First-principles data

Q: What does LDA give for LiNbCl₆ (R3̄, #148) (uniaxial [0001] strain of -2.4%, laterally clamped)?
A: The hole mass (harmonic mean over directions) is 0.857 m_e.

Q: What does GGA-PBE give for La₂Al₂I (P6₃/mmc, #194)?
A: The density is 5.135 g/cm³, the mean distance to the nearest neighbour is 3.000 Å, the lattice constant a is 4.398 Å, the lattice constant c is 17.71 Å and the mean distance from the Al site to its 3 nearest neighbours is 2.548 Å.
Measurements on La2Al2I (P63/mmc) find a = 4.372, c = 17.605 Å.

Task: estimate the LDA result for HfTaSi₄ (Pmma, #51).
Answer: formation energy -0.50 eV/atom

Q: What does r2SCAN+rVV10 give for RhPtAl2 (P4/mmm)?
A: The density of states within about 0.2 eV of the Fermi level is 0.383 states/eV per atom and the mean Fermi velocity is 6.095 10⁵ m/s.